Simulation summary

[PBE] rhombohedral InAl3P4 in #160, (10-10) plane strained biaxially by +1.5%: volume per atom = 22.6 Å^3/atom
[PBE] tetragonal ScGaAlN3 in #107: volume per atom = 10.1 Å^3/atom
[PET-OMat-S (machine-learned potential)] monoclinic Ta3NbO10 in #8, (100) plane strained biaxially by -0.75%: volume per atom = 14.1 Å^3/atom
[GW (G0W0@PBE)] rock-salt CsCl in Fm-3m: computed direct band gap = 7.584 eV; vs experimental value: CsCl (Pm-3m): band gap = 8.3 eV